Simulation summary

SnGe5N8 [R-3m] by HSE06@PBE -> computed electronic band gap 2.55 eV
Ta2NbMoSe8 [Imm2], +2.4% biaxial strain in the (010) plane by r2SCAN+rVV10 -> computed electronic band gap 0.00 eV
ThCo5 [P6/mmm] by PBEsol -> DOS within ~0.2 eV of EF 1.503 states/eV per atom, spin polarization near the Fermi level -69.12 %, largest local spin magnetic moment μ_spin 1.387 Bohr magnetons [experiment: ordered moment 1.16 μB (for Co, magnetization)]
InAlSbAs [Pmm2] by GW (G₀W₀@PBE) -> computed electronic band gap 0.63 eV